Calculated properties

NiAs-type PdSb, Va_Pd× defect, supercell of 32 atoms / PBEsol / density of states within about 0.4 eV of the Fermi level 0.464 states/eV per atom
In2PN (P-4m2) / PBE+D3(BJ) (remark: doubtful: it includes the strain energy of another functional's geometry) / energy of mixing from InP and InN in the F-43m structure 140.1 meV/atom
Mg8Te3SSe4 (R-3m) / PBEsol / elastic constant C12 32.67 GPa / elastic constant C13 33.81 GPa / elastic constant C33 109.8 GPa / elastic constant C44 39.76 GPa / Poisson's ratio (Hill average) 0.229 / longitudinal speed of sound in a polycrystal 5.048 km/s
FeVO4 (Cmcm) / PBE (remark: not the ground state) / largest spin moment on one atom 3.983 μB; vs experiment: FeVO4 (P-1): ordered moment 4.51 μB (for Fe, the largest of three sites, along the ellipse's major axis, at 2 K, by neutron diffraction)
MoSTe (P-3m1), Va_S× defect, +3% biaxial strain in the (0001) plane of the ordered structure, 24-atom supercell / AM05 (remark: doubtful) / net spin moment of the cell 0.124 μB / largest spin moment on one atom 0.041 μB
InGaAlAs3 (P3m1), (11-20) surface plane, d_slab = 8.3 Å / HSE06 / computed smallest direct gap 1.850 eV
W4SSe7 (P3m1) / PBE+D3(BJ) / lattice constant a 3.261 Å / lattice constant c 25.39 Å
SiSSe (P3m1), Sb_Si defect, 1 of 9 replaced / PBE+D3(BJ) (remark: doubtful) / net spin moment of the cell 0.427 μB / largest spin moment on one atom 0.048 μB
ScNbSi2 (Pmc21) / MACE-MPA-0 (machine-learned potential) (remark: without LO-TO splitting) / highest zone-center phonon frequency 371 cm-1
InAlAsP (Pmm2), Al_As× defect, supercell of 32 atoms / r2SCAN (remark: doubtful) / net spin moment of the cell 0.212 μB / largest spin moment on one atom 0.022 μB
ordered Sn0.75Ge0.25O2 (Pmmm), F_i× defect, supercell of 24 atoms / r2SCAN+rVV10 / net spin moment of the cell 1 μB / largest spin moment on one atom 0.645 μB
RuNiSi4 (C2/m), (100) surface plane, d_slab = 12.5 Å / PBE / density of states within about 0.2 eV of the Fermi level 0.359 states/eV per atom
ordered Mg0.5Zn0.5O (R-3m), (11-20) surface plane, d_slab = 9.0 Å / HSE06@PBE / computed band gap 2.86 eV; vs experiment: Mg0.5Zn0.5O (alloy): band gap 4.5 eV (film, metastable solid solution)
HfOTe (P3m1), (11-20) surface plane, d_slab = 5.3 Å / PBEsol / ionization energy 5.29 eV
CaGa4O7 (C2/c) / LAK / computed widest gap near the Fermi level 3.104 eV / computed gap between filled and empty levels 3.104 eV
Bi2Te2S (R-3m), two-dimensional structure, 2-layer-thick film / PBE0@PBE / computed band gap 1.34 eV; vs experiment: bulk Bi2Te2S (R-3m): band gap 0.22 eV (polycrystal, from the Seebeck coefficient against temperature)